First-principles data

Ag2 Hf1 O6 S1 in Fm3̄m, at 10 GPa by hybrid DFT (HSE06) → lattice constant a 7.355 Å, density 8.717 g/cm³, mean distance to the nearest neighbour 1.873 Å, shortest distance from Hf to its first shell of neighbours 2.038 Å, longest distance from Hf to its first shell of neighbours 2.038 Å, change in volume -3.985 %
BaSiP2O8 in C2/m, -2.4% biaxial strain in the (001) plane, other dimensions held by hybrid DFT (HSE06) → calculated band gap 7.55 eV
Y2Al3 in Cmcm, on the lattice of Y2Ga3 by DFT (PBEsol) → bulk modulus 77 GPa
SiO₂ (silica) in P2₁, +3% shear strain between [100] and [010] by DFT (r2SCAN) → mean electron effective mass 0.55 m_e; vs expt.: SiO2 (amorphous): electron mass = 0.5 m_e (film, tunnelling effective mass, thermally grown thin oxide, Fowler-Nordheim tunnelling)
CrB-type vanadium monoboride, -1.5% uniaxial strain along [100] by DFT (r2SCAN) → density of states within about 0.2 eV of the Fermi level 0.287 states/eV per atom, mean Fermi velocity 4.247 10⁵ m/s, energy relative to the unstrained cell 3.133 meV/atom, uniaxial stress, positive in tension -7.420 GPa
MgCr2Pd9 in I4/mmm by PET-OMat-S (machine-learned potential) (remark: not the ground state; without LO-TO splitting) → highest zone-center phonon frequency 257 cm-1
Mn2Co3In in Cmmm by DFT (PBEsol) → density 9.111 g/cm³, mean distance to the nearest neighbour 2.433 Å, lattice constant a 4.087 Å, lattice constant b 12.18 Å, lattice constant c 2.940 Å, mean distance from the In site to its 14 nearest neighbours 2.711 Å
intermetallic Pd₂Ni in I4/mmm, spins alternating (001) planes by hybrid DFT (HSE06) (remark: doubtful: the run may have ended in a false, metastable or unconverged electronic or spin state) → density of states within about 0.4 eV of the Fermi level 0.367 states/eV per atom, largest spin moment on one atom 1.343 μB
intermetallic Zr₈In₄Cd₃Ga in I4/mmm, -0.5% uniaxial strain along [001] by DFT (PBEsol) → density of states within about 0.4 eV of the Fermi level 0.730 states/eV per atom, energy relative to the unstrained cell 0.145 meV/atom, uniaxial stress, positive in tension -0.409 GPa
ordered Hf₁.₅Ti₀.₅Fe in Amm2 by PET-OMat-S (machine-learned potential) → volume 16.8 Å³/atom
scandium iridium palladium silicide (Sc₂Ir₃PdSi₄) in P4̄m2, on the lattice of La2Ir3PdSi4 by DFT (r2SCAN) → bulk modulus 99 GPa
fcc gold, +1.2% uniaxial strain along [110] by PET-OMat-S (machine-learned potential) → volume 17.9 Å³/atom; vs expt.: unstrained Au (Fm-3m): volume = 16.88 Å³/atom (293 K, diffraction)
Fe2CoPt8 in C2/m by DFT (PBEsol) → net magnetic moment 0.92 μB/atom
Ge2 Ni3 Ru1 Si2 in Amm2, +2% uniaxial strain along [010] by DFT (PBEsol) → density of states within about 0.2 eV of the Fermi level 0.193 states/eV per atom, energy relative to the unstrained cell 1.340 meV/atom, uniaxial stress, positive in tension 2.097 GPa
intermetallic Mn₂Co₄AlSn in R3̄m, on the lattice of Mn2Co4AlGe by DFT (r2SCAN) → elastic constant C13 141.0 GPa, elastic constant C33 498.4 GPa, elastic constant C44 113.8 GPa, largest spin moment on one atom 3.029 μB, Poisson's ratio (Hill average) 0.286, longitudinal speed of sound in a polycrystal 6.946 km/s
intermetallic Sc₃CoIn in P6₃/mmc, -1.6% uniaxial strain along [1-100] by MACE-MPA-0 (machine-learned potential) → energy relative to the unstrained cell 1.353 meV/atom, uniaxial stress, positive in tension -1.325 GPa
tantalum chromium carbide (Ta₄Cr₂C₃) in P3m1 by DFT (LDA) (remark: doubtful: it includes the strain energy of another functional's geometry) → formation energy -0.39 eV/atom
rubidium chromium hydride (Rb₃CrH₆) in Fm3̄m by MACE-MPA-0 (machine-learned potential) (remark: without LO-TO splitting) → highest zone-center phonon frequency 1525 cm-1
intermetallic ZrRuCoAl in F4̄3m by DFT (PBEsol) → lowest optical phonon at the zone centre (negative if imaginary) 216.9 cm⁻¹
chromium gallium carbide MAX phase in P6₃/mmc, -2% biaxial strain in the (0001) plane by DFT (PBEsol) → reflectance at 589 nm 47.17 %, refractive index at 589 nm 4.309, extinction coefficient at 589 nm 2.107, refractive index at 193 nm 1.640, extinction coefficient at 193 nm 3.325
Ge1 Mg2 Se4 in Fd3̄m, +0.75% biaxial strain in the (001) plane by LC-ωPBE → volume 22.1 Å³/atom
cubic SnTiO3 in Pm-3m, started as Pm-3m by PBE0 → calculated smallest direct gap 2.742 eV
Cd5 S6 Se1 Zn2 in R3m, -2% uniaxial strain along [0001] by Stillinger-Weber (force field) → energy relative to the unstrained cell 3.405 meV/atom, uniaxial stress, positive in tension -2.300 GPa
intermetallic NbPd₂ in Immm, at 6 GPa by SevenNet-l3i5 (machine-learned potential) → volume 15.6 Å³/atom